DFT results

With EAM (force field), we obtain for Ag9Cu in P4/m an average volume per atom of 17 Å3/atom. Calculations on a (001) thin film of iron monoarsenide (≈9 Å thick, As → Sb substitution at the outermost As sites) with DFT-PBEsol yield a work function φ of 4.8 eV. Calculations on the (010) surface of Ga3NAsSb in Cm (5.7 Å film) with MGGAC yield a calculated lowest direct band-gap energy E_dir of 1.201 eV. With DFT-PBEsol, we obtain for Re substituting for Mn in TiNbMnRu in P4mm (1 in 8) a substitutional energy of -0.1 eV. With WC, we obtain for Na3Ba3SbBi2 in P-62m an electron effective mass m* of 0.10 m0. Calculations on the Fe-Pt compound FePt2 in I4/mmm with WC yield a near-Fermi-level density of states (DOS, window half-width ≈ 0.2 eV) of 0.788 states/eV per atom, a mean carrier speed at the Fermi energy of 4.785 10⁵ m/s, a spin polarisation of the electronic states near the Fermi level of -16.69 %, a largest on-site spin moment of 2.879 Bohr magnetons and an orbital magnetic moment μL of the most magnetic species of 0.073 Bohr magnetons. Calculations on Pd_Ta in M-yttrium orthotantalate (1 of 4 replaced) with PBEsol+DMFT yield a highest long-lived on-site d-electron moment in the paramagnetic (PM) phase of 0.389 Bohr magnetons and a largest unscreened (instantaneous) d-shell local moment of 1.256 Bohr magnetons. Calculations on the (11-20) surface plane of strontium ruthenium oxide (SrRu2O6) in P-31m (10.5 Å slab) with DFT-PBEsol yield a work function φ of 5.1 eV. With DFT-PBEsol, we obtain for the (11-20) surface plane of Cd3ZnS3Te in R3m (8.3 Å slab) an ionization energy of 6.1 eV. With rMS-RPBEl, we obtain for the (0 1 0) surface plane of hafnium tantalum molybdenum carbide (HfTa2MoC4) in C2/m (7.9 Å slab) a work function φ of 3.6 eV. In the lab, undoped YAl3B4O12 (R32) shows an optical gap of 7.5 eV (ultraviolet transmission cutoff). Calculations on Ga substituting for B (site 1 of 2) in YAB (YAl3B4O12) in R32 (1 in 8) with DFT-PBEsol yield a calculated maximum bandgap in the neighbourhood of the Fermi energy of 4.796 eV and a calculated HOMO-LUMO energy gap ΔEHL of 4.796 eV. Calculations on the Ta-V-Mn-Os compound Ta3VMn2Os2 in I4mm with DFT-PBEsol yield a near-Fermi-level density of states (DOS, window half-width ≈ 0.4 eV) of 1.055 states/eV per atom and a mixing enthalpy with respect to P4/mmm Ta2MnOs and P4/mmm V2MnOs of 28.04 meV per atom.